Crystal  Symmetry  System  measured  Functional  Remark  net magnetic moment μ [μB/atom]
O4 Ru1 Ti1  Pmn21  uniaxial strain ε = -1.5% along [001]  -  PBE  -  0.02
F11 Fe1 Na1 Sn2  C2/m  -  -  r²SCAN  -  0.27
Fe1 Ni1 Pt1 Re1  Pmmm  in the unit cell of MnFePtNi  -  PBE  -  0.62
Fe1 Ga2 Te4  P-42m  +3% equibiaxial strain in (001)  -  PBEsol  not the ground state  0.55
iron dioxide (FeO2)  Fd-3m  -  -  r²SCAN  -  0.67
ordered CoNiSi0.5Ge0.5  P3m1  -  -  PBEsol  -  0.00
NiAs-type chromium(II) telluride  -  -  saturation moment per atom = 1.2 μB  PBEsol  -  1.91
Fe1 K2 O4 Tl3  Ibam  -  -  PBE+U  -  0.00
S4 Sn1 V1  P2/m  -  -  PBE  -  0.13
VNbO4  Cmmm  +2% biaxial strain in the (010) plane  -  PBE  -  0.32
Co2 O7 Si2 Sr1  Pmn21  -  -  PBE+U  -  0.00
Fe3 Ni2  P4/mmm  -0.75% equibiaxial strain in (100)  unstrained Fe0.6Ni0.4 (alloy, Fm-3m): saturation moment per atom = 1.673 μB (5 K, SQUID magnetometry)  PBE  -  1.79
F7 Mn1 Na4  I-4m2  -  -  PBE+U  -  0.00
Cr3 Ga2 Ta3  Pmm2  -  -  PBE  -  0.02
Ca7 Ir2 Ni1 O12  R32  -  -  PBE+U  -  0.00
C2 F1 V3  P-4m2  -  -  WC  -  0.27
YFeSi2O7  C2  -  -  r²SCAN  -  0.00
RuFe2Pd  P4/mmm  -  -  SCAN  not the ground state  2.03
Fe1 Nd1 Ni4  P-6m2  -3.6% strain along [0001], no Poisson relaxation  unstrained Fe1 Nd1 Ni4 (P6/mmm): saturation moment per atom = 0.895 μB  PBEsol  -  1.07
VS2  -  sheet  -  WC  doubtful  0.05
Hf3 O8 V1  Pmmm  -  -  PBE  -  0.08
Sr2RuSnO6  Fm-3m  -  -  LDA  -  0.19
Pt1 S2 Se2 V1  C2/m  uniaxial strain ε = +3% along [001]  -  optB88-vdW  -  0.21
Fe5 Mn1 Ni6  P4/mmm  in the unit cell of MnPt5Ni6  -  WC  -  1.80
NaNiMn3O8  Cm  -  -  PBE+U  -  0.77
Ca1 La1 O6 Ru2  Fm-3m  -  -  r²SCAN  -  0.31
InFe3O6  R3  +1.5% biaxial strain in the (0001) plane  -  PBEsol  -  0.50
Bi2 Ni1 O6 Sn1  R3  -  -  PBE+U  -  0.20
Fe3CoPt4Ag4  Pmm2  on the lattice of Fe3CoPt4Ni4  -  PBEsol  -  0.99
nickel (Ni)  P63/mmc  FM state  Ni (fcc, Fm-3m): saturation moment per atom = 0.616 μB (ground state, T = 0)  PBEsol  -  0.65
CoAg  Pm-3m  -  -  r²SCAN  -  0.98
Nb1 O4 Ru1  Cmmm  +2% equibiaxial strain in (001)  -  PW91  -  0.16